Calculated properties

tetragonal NaCuO [I4/mmm, tetragonal], +2% (001) biaxial strain by PBEsol → electron effective mass 0.58 m_e
cubic NbN [Fm-3m, cubic] by PBE → mean Fermi velocity 8.935 10⁵ m/s, shear modulus (Hill average) 122.6 GPa, Young's modulus (Hill average) 324.6 GPa, elastic constant C11 636.5 GPa, elastic constant C12 141.4 GPa, elastic constant C44 73.42 GPa [measured: shear modulus = 165 GPa (Voigt average of elastic constants measured by neutron scattering), Young's modulus = 360 GPa (cubic, 298 K), C11 = 608 GPa (295 K, neutron scattering), C12 = 134 GPa (295 K, neutron scattering), C44 = 117 GPa (295 K, neutron scattering)]